WC predicts that SrCaWO5 (space group P1) (remark: doubtful: it includes the strain energy of another functional's geometry) has a formation energy from the elements of -2.74 eV per atom.

HSE06 predicts that W2As3 (space group C2/m) has an average DOS within approximately ±0.4 eV of the Fermi level of 0.260 states/eV per atom.

r²SCAN gives the (100) surface of HfPd2Cu (space group I4/mmm) (3.9 Å film) (remark: doubtful) an average DOS within approximately ±0.2 eV of the Fermi level of 0.937 states/eV per atom.

r²SCAN gives zincblende CuCl a maximum zone-centre vibrational frequency of the computational cell of 246.9 cm^-1.

PBEsol gives ZnCd4S3Se2 (space group Immm) a formation energy from the elements of -0.49 eV per atom.

r²SCAN gives Mg substituting for Si in CoNiSi (space group Pnma) (1 in 8) (remark: doubtful) a cell spin magnetic moment of 9.343 Bohr magnetons and a largest atomic spin magnetic moment of 1.160 Bohr magnetons.

HSE03 gives Pu2O2S (space group P-3m1) a calculated occupied-unoccupied gap of 0.034 eV and a largest atomic spin magnetic moment of 4.929 Bohr magnetons.

PBEsol predicts that MnNi4Si5Ge (space group Cm) has a formation energy from the elements of -0.25 eV per atom.

PBEsol gives the (001) surface plane of LiFeSn2O6 (space group C2/c) (11.0 Å thick film) (remark: not the ground state) an electron affinity of 5.93 eV.

HSE06 predicts that HfW3Pd4Si4 (space group Pm) has a calculated E_gap of 0.00 eV.

PET-OMat-S (machine-learned potential) predicts that BaMg2AgSi (space group I4mm) has a c44 of 24.82 GPa, an isotropic Poisson ratio (VRH) of 0.268, a polycrystalline P-wave velocity of 4.060 km/s, a transverse sound velocity v_t of the polycrystalline aggregate of 2.287 km/s and a Debye temperature derived from elastic moduli of 257.1 K.

PBEsol gives the (10-10) surface plane of La3Rh2NiSn3 (space group P-62m) (12.9 Å thick film) a WF of 2.68 eV.

PBEsol gives the (100) surface plane of SrZn2InGa (space group I4mm) (6.6 Å thick film) (remark: doubtful) an average DOS within approximately ±0.2 eV of the Fermi level of 0.487 states/eV per atom.

PBEsol predicts that pyrite-type CdSe2 (space group Pa-3) has a volume per atom of 24.1 Å^3/atom.

PBEsol gives the (100) surface plane of Sc4AsS3 (space group I4/mmm) (13.1 Å thick film) a surface energy of 0.66 J/m2.

MACE-MPA-0 (machine-learned potential) gives Au5Ag2 (space group C2/c) a volume per atom of 18.0 Å^3/atom.

r²SCAN gives Pt2Cu3Zn3 (space group Pmmm) a unit-cell parameter a of 3.761 Å, a b lattice parameter of 3.796 Å and a c of 7.358 Å.

r²SCAN gives the (110) surface plane of Pd4AgO8 (space group C2/m) (15.6 Å thick film) an average DOS within approximately ±0.2 eV of the Fermi level of 0.417 states/eV per atom.

r²SCAN predicts that a neutral missing Si atom (next to 5 Pt, 2 Si and 1 Ti) in TiPt3Si3Ge (space group Pm) (32 atoms per supercell) has an average nearest-neighbor outward relaxation at the defect site of -0.047 Å and a maximum host-atom displacement of 0.384 Å.

optB88-vdW gives Sc2Zr2O7 (space group C2/m) (remark: without LO-TO splitting) a maximum zone-center phonon frequency (no LO-TO splitting) of 886 cm^-1.

HISS gives the (010) surface plane of WMoGe2Si2 (space group Amm2) (9.2 Å thick film) a WF of 4.36 eV.

HSE06 gives the (100) surface plane of RbSnCl3 (space group P21/m) (10.9 Å thick film) an avg. NN distance r_NN of 2.660 Å, a film thickness (nucleus to nucleus) of 9.552 Å and a shortest nearest-neighbor distance of 2.474 Å.

PBEsol gives the (111) surface plane of Ta2Co6B (space group Fm-3m) (4.2 Å thick film) a surface energy of 2.83 J/m2.

LAK predicts that CoMg2In2 (space group P4/mmm) has a volume per atom of 23.9 Å^3/atom.

PET-OMAD-S (machine-learned potential) gives YAuGe (space group Cmc21) an arithmetic mean of the Voigt and Reuss shear moduli of 47.91 GPa, a Young's modulus (Voigt–Reuss–Hill average) of 123.8 GPa, an isotropic Poisson ratio (VRH) of 0.292, a polycrystalline P-wave velocity of 4.081 km/s, a transverse sound velocity v_t of the polycrystalline aggregate of 2.211 km/s and a Debye temperature derived from elastic moduli of 269.5 K. When YAuGe (P63mc) is measured, the Debye temperature is 289 K (calorimetric, T^3 term of the low-temperature specific heat).

LDA gives a neutral missing Cs atom in CsPbI3 (space group Cmcm) (30 atoms per supercell, pure elements as reference) (remark: doubtful: it includes the strain energy of another functional's geometry) a defect formation enthalpy ΔH_f of 4.30 eV.

r2SCAN+D3(BJ)-ATM gives neutral Se on the Te site (site 2 of 2) in Pt5S5Se3Te2 (space group P3m1) (45 atoms per supercell) an average DOS within approximately ±0.4 eV of the Fermi level of 0.230 states/eV per atom.

HSE06 predicts that a Pb atom occupying a Bi lattice site in HfZrBi (space group Pnma) (1-in-8 replacement) has an average DOS within approximately ±0.4 eV of the Fermi level of 0.604 states/eV per atom.

r2SCAN+SOC gives a Cu atom occupying a Ta lattice site in anti-CdI2-type Ta2C (1-in-18 replacement) a substitution energy E_sub of 3.35 eV.

HSE06 predicts that the (001) surface plane of Co8Al (space group I4/mmm) (3.5 Å thick film) (remark: doubtful: it includes the strain energy of another functional's geometry) has a surface energy of 1.77 J/m2.

r²SCAN gives the (110) surface plane of Fe2PtPd (space group P4/mmm) (9.5 Å thick film) a WF of 4.71 eV.

HSE06 gives a neutral missing In atom (site 3 of 3) in In3GaS4Te2 (space group Cm) (30 atoms per supercell) (remark: doubtful: a missing or small moment may come from starting with too little spin, or none) an average DOS within approximately ±0.4 eV of the Fermi level of 0.110 states/eV per atom.